We ran revPBE on Sc$_{2}$AgTiN$_{4}$ (space group P-6m2) ((0001)-plane biaxial strain: -0.5%) and found that its mean atomic volume is 13.4 Å³/atom.

Measurements on unstrained WO3 (P21/c) find a volume of 13.22 Å³/atom (diffraction). We ran AM05 on WO3 (space group Pm-3m) (+1% biaxial strain in the (001) plane) and found that its mean atomic volume is 14.1 Å³/atom.

When Pb$_{2}$In (space group I4/mmm) is calculated with PBE+D3(BJ), the mean atomic volume is 29.9 Å³/atom.

When SiPb (space group I-4m2) is calculated with PET-OMat-S (machine-learned potential), the mean atomic volume is 24.5 Å³/atom.